Compound; Space group; System; Theory; Remark; Result; lab value
NaLi2MoF6; R-3; -1.5% uniaxial strain along [0001]; TASK; -; maximum local spin moment 2.711 μ_B; -
selenium; P3121; -; rev-vdW-DF2; -; E − E(C2/c) -94.60 meV per atom; -
InGaAl2Sb2As2; Cm; -; mBEEF; -; volume 27.4 Å^3/atom; -
Sn3Si5; R3m; P = 4 GPa; GGA-PBEsol; -; wavenumber of the lowest-lying optical phonon at the Brillouin zone centre (negative if imaginary) 42.16 cm⁻¹; -
K3Y2LuTe6; C2/m; -; HSE06; -; volume 35.4 Å^3/atom; -
Sr2RuAlO6; Fm-3m; -; LDA; "not the ground state; doubtful: it includes the strain energy of another functional's geometry"; ΔHf -2.71 eV/atom; -
B4P2AsSb; P-4m2; -; optB88-vdW; -; hole conductivity effective mass (directional harmonic mean) 0.260 m₀; -
Cu2GaAlO4; P-3m1; P = 8 GPa; PET-OMAD-S (machine-learned potential); -; volume 10.0 Å^3/atom; -
YAg2In4; P4/mmm; -; LDA; -; ΔHf -0.28 eV/atom; -
LiI; P-3m1; +1% uniaxial strain along [1-100], other dimensions held; DD-r2SCANH; -; calculated minimum direct band gap 6.668 eV; unstrained LiI (Fm-3m): band gap 5.9 eV
Zn2Hg2SSeTe2; Fmm2; -; Stillinger-Weber (force field); -; "shear modulus (VRH average) 21.33 GPa; isotropic Young's modulus in the Voigt–Reuss–Hill (VRH) scheme 57.42 GPa; highest zone-center phonon frequency of the computed cell 403.6 cm⁻¹; mixing energy relative to Hg4SSeTe2 and Zn4SSeTe2 in the I-42m structure 6.001 meV per atom; Voigt-Reuss-Hill Poisson ratio ν_VRH 0.346; longitudinal sound speed in the polycrystalline material 3.633 km/s"; -
Ge2ZrTiO8; Cmm2; -; r²SCAN; -; volume 10.5 Å^3/atom; -
9R-BaRuO3; R-3m; -; LDA; doubtful: the average over energy may be far from the value at the Fermi level itself, and can even change the other way; DOS within ~0.4 eV of EF 0.573 states/eV per atom; -
Mn2InGe; I4mm; -; GGA-PBEsol; -; "elastic stiffness c12 73.82 GPa; elastic stiffness c13 96.92 GPa; elastic stiffness c33 260.2 GPa; elastic stiffness c44 75.47 GPa; maximum local spin moment 0.610 μ_B; Voigt-Reuss-Hill Poisson ratio ν_VRH 0.265"; -
RbLi2BiBr3Cl3; P1; -1% (100) biaxial strain; LDA; -; volume 29.1 Å^3/atom; -
Sr2IrPdN2; Pmmm; -; r2SCAN+rVV10; -; DOS within ~0.2 eV of EF 0.344 states/eV per atom; -
AsSeI; P3m1; -; r2SCAN+D3(BJ); -; volume 28.6 Å^3/atom; AsSeI (P21/c): volume 30.09 Å³/atom (diffraction)
CuGaCl4; I-4; -; vdW-DF; "doubtful: it relaxed to a cell whose proportions differ from the given one's by over 8%; without LO-TO splitting"; highest phonon wavenumber at q = 0 (without LO–TO splitting) 325 cm⁻¹; -
KLi6AsO6; R-3m; -; r²SCAN; -; "directionally averaged lattice thermal conductivity κL at room temperature 10.73 W/mK; basal-plane (⊥ c) lattice thermal conductivity at room temperature 10.97 W/mK; c-axis phonon thermal conductivity κph at room temperature 10.26 W/mK; mean κ_lat of the monoisotopic crystal at room temperature 10.91 W/mK"; -
PbLa2SnO6; R3; -; MACE-MPA-0 (machine-learned potential); -; volume 16.7 Å^3/atom; -
ZnO; P3m1; -2.4% biaxial strain in the (0001) plane; Tersoff (force field); without LO-TO splitting; highest phonon wavenumber at q = 0 (without LO–TO splitting) 674 cm⁻¹; unstrained ZnO (P63mc): highest zone-centre phonon 551.7 cm⁻¹ (single crystal, 10 K, inelastic neutron scattering)
CsKSbF6; P3m1; -; r²SCAN; -; wavenumber of the lowest-lying optical phonon at the Brillouin zone centre (negative if imaginary) 47.72 cm⁻¹; -
CaZn2TeO6; R3; -; GGA-PBEsol; without LO-TO splitting; highest phonon wavenumber at q = 0 (without LO–TO splitting) 691 cm⁻¹; -
HfGeSi2O8; Immm; -; MS0; -; average electron effective mass 0.38 m₀; -